tetragonal BeZnTe2 (I-42d, #122) | TASK | harmonic average of the effective mass of holes over crystal directions: 0.291 m_e
rhombohedral Cs3AsS3 (R3m, #160) | PET-MAD-S 1.6+D3(BJ) (machine-learned potential) | C44: 9.34 GPa | Hill-averaged Poisson ratio: 0.288 | longitudinal sound velocity vl (polycrystalline): 2.631 km/s | transverse sound velocity vt of the polycrystalline aggregate: 1.435 km/s | elastic-constant Debye temperature TD: 146.8 K
GaAlP2 (I-42d) | mBEEF | energy relative to the P-4m2 phase: -3.73 meV per atom
orthorhombic Ca2Mg4Pd3Pt (Amm2, #38) | DFT-PBEsol | formation enthalpy: -0.58 eV per atom
rhombohedral GaAl3BAs5 (R3m, #160) | DFT-PBEsol | formation enthalpy: -0.20 eV per atom
tetragonal Sr3CaCl8 (I4/mmm, #139) | HSE12s | wavenumber of the lowest-lying optical phonon at the Brillouin zone centre (negative if imaginary): 31.62 1/cm
monoclinic CsLiSnBr4Cl2 (C2, #5), -2% biaxial strain in the (001) plane | DD-RSH-CAM | computed Eg: 5.33 eV
ZrZnCuIn (F-43m) | DFT-HSE06 | DOS near EF (about ±0.2 eV): 0.301 states/eV per atom | average Fermi velocity: 5.870 10⁵ m/s | Hill-averaged shear modulus GH: 39.54 GPa | Young's modulus (Voigt–Reuss–Hill average): 105.7 GPa | C11: 142.8 GPa | C12: 89.72 GPa
rhombohedral La4Zn3Ga (R-3m, #166) | PET-OMAD-S (machine-learned potential) (remark: without LO-TO splitting) | highest optical phonon frequency at Γ: 128 1/cm
chalcopyrite BeGeN2 | DD-RSH-CAM+SOC | computed Eg: 5.22 eV; vs observed: BeGeN2 (Pmc21): band gap 4.9 eV (powder, diffuse reflectance)
monoclinic KSeO2H (P21/m, #11) | DFT-PBEsol | computed Eg (direct): 2.501 eV
orthorhombic CaAlGaPo4 (I222, #23) | PET-MAD-S 1.6+D3(BJ) (machine-learned potential) | formation enthalpy: -0.59 eV per atom
monoclinic In3AlP3As (Cm, #8) | PET-OMat-S (machine-learned potential) | formation enthalpy: -0.32 eV per atom
trigonal Ca2SrO3 (P-3m1, #164) | DFT-PBEsol | εs: 16.9
tetragonal BaCuAl3 (I4mm, #107) | PET-OMat-S (machine-learned potential) | incompressibility: 52 GPa
trigonal YAgSe2 (P-3m1, #164) | DFT (LDA) | computed Eg (direct): 1.033 eV
orthorhombic TaV3Mo4 (Pmmm, #47) | PET-OMat-S (machine-learned potential) | formation enthalpy: -0.10 eV per atom
tetragonal barium metaplumbate (I4/mcm, #140), -1% biaxial strain in the (100) plane | optPBE-vdW | E_strain: 2.060 meV per atom | mean biaxial stress (tension positive): -1.837 GPa
monoclinic Ba2BiNbO6 (C2/m, #12) | r2SCAN+D3(BJ)-ATM | εs: 232.4
hexagonal Ti2SnN (P63/mmc, #194) | DFT-r2SCAN | formation enthalpy: -1.17 eV per atom
Mn2CoAl (F-43m), -3% biaxial strain in the (110) plane | DFT-r2SCAN (remark: doubtful: the run may have ended in a false, metastable or unconverged electronic or spin state) | volume: 12.4 Å3/atom
rhombohedral TaMo6 (R-3m, #166) | PET-OMat-S (machine-learned potential) | volume: 16.1 Å3/atom
cubic SrAl2Y (Fm-3m, #225) | TPSS | formation enthalpy: -0.16 eV per atom
cubic MnCu4In (F-43m, #216) | LDA+SOC | DOS near EF (about ±0.2 eV): 0.358 states/eV per atom | largest single-site spin moment (m_max): 3.653 μ_B | maximum absolute m_orb over all atomic sites: 0.013 μ_B; vs observed: MnCu4In (P63mc): ordered moment 4.5 μB (for Mn, at 22 K, by neutron diffraction)